Simulation summary

Calculations on TiMo [Pm-3m] with PBEsol yield a cell volume per atom of 15.3 Å3/atom.
With rigid-ion Morse (force field), we obtain for rutile GeO2 [P42/mnm] (+1% biaxial strain in the (100) plane) a cell volume per atom of 9.5 Å3/atom. Experimentally, unstrained GeO2 (P42/mnm) has a volume of 9.26 Å³/atom (diffraction).
With GFN1-xTB (tight binding), we obtain for germanium [I4/mmm] a cell volume per atom of 18.6 Å3/atom. In the lab, Ge (Fd-3m) shows a volume of 22.63 Å³/atom (diffraction).
With PET-OMat-S (machine-learned potential), we obtain for ordered ZnS0.5Se0.5 [P3m1] (-1.5% strain applied along the [11-20] axis) a cell volume per atom of 21.7 Å3/atom.
With PET-OMat-S+D3(BJ) (machine-learned potential), we obtain for Ga2AsSb [P3m1] a cell volume per atom of 25.9 Å3/atom.
Calculations on HfGeO4 [P4/mmm] with PET-OMat-S (machine-learned potential) yield a cell volume per atom of 10.3 Å3/atom. When HfGeO4 (I41/a) is measured, the volume is 10.34 Å³/atom (diffraction).
Calculations on ScGaAl2O6 [Pm] with SevenNet-0 (machine-learned potential) yield a cell volume per atom of 10.8 Å3/atom.
Calculations on Al4Ni3Co [Im-3m] with PBEsol yield a cell volume per atom of 11.6 Å3/atom.
Calculations on HfAl2PbO6 [R32] with MACE-MPA-0 (machine-learned potential) yield a cell volume per atom of 10.9 Å3/atom.
Calculations on cubic strontium titanate (initialized in Pm-3m symmetry) with PBEsol yield a cell volume per atom of 11.8 Å3/atom. In experiments on it, the volume is 11.85 Å³/atom (diffraction).
Calculations on SnSi2O6 [C2] (under biaxial strain of -0.8% in the (001) plane) with SevenNet-0+D3(BJ) (machine-learned potential) yield a cell volume per atom of 13.9 Å3/atom.
With PBEsol, we obtain for TiMoSi2 [R-3m] a cell volume per atom of 15.6 Å3/atom.
With PET-OMAD-S (machine-learned potential), we obtain for ditungsten carbide [P-31m] (under biaxial strain of -1.5% in the (0001) plane) a cell volume per atom of 12.2 Å3/atom.
Calculations on cobalt(II) selenide [P63/mmc] (pressurized to 4 GPa) with PBEsol yield a cell volume per atom of 13.6 Å3/atom. Measurements on CoSe (P63/mmc) at ambient pressure find a volume of 15.12 Å³/atom (diffraction).
Calculations on trigonal dititanium carbide [R-3m] with GFN1-xTB (tight binding) yield a cell volume per atom of 12.7 Å3/atom.
Calculations on magnesium silicon nitride [P-6m2] with r2SCAN+rVV10 yield a cell volume per atom of 12.9 Å3/atom.
With PBE, we obtain for MnZn [Pm-3m] (remark: not the ground state) a cell volume per atom of 13.3 Å3/atom. Experiment gives it a volume of 14.47 Å³/atom (diffraction).
With PET-OMAD-S (machine-learned potential), we obtain for K5SeCl3 [P-62m] a cell volume per atom of 43.2 Å3/atom.
With PBEsol, we obtain for ZnHgSeTe [R3m] (under biaxial strain of -3% in the (10-10) plane) a cell volume per atom of 27.5 Å3/atom.
Calculations on scheelite-type AgTcO4 [I41/a] (+2% uniaxial strain along [001]) with r2SCAN+SOC yield a cell volume per atom of 13.6 Å3/atom. Experiment gives unstrained AgTcO4 (I41/a) a volume of 13.84 Å³/atom (100 K, diffraction).
Calculations on B2 CoAl [Pm-3m] with PBE yield a cell volume per atom of 11.6 Å3/atom.
Calculations on In4BAlAs5P [Cm] with PET-OMat-S (machine-learned potential) yield a cell volume per atom of 25.0 Å3/atom.
Calculations on palladium antimonide [P63/mmc] (wurtzite input cell) with RPBE yield a cell volume per atom of 26.0 Å3/atom.
With MACE-MPA-0 (machine-learned potential), we obtain for In2BAs3 [Imm2] a cell volume per atom of 23.9 Å3/atom.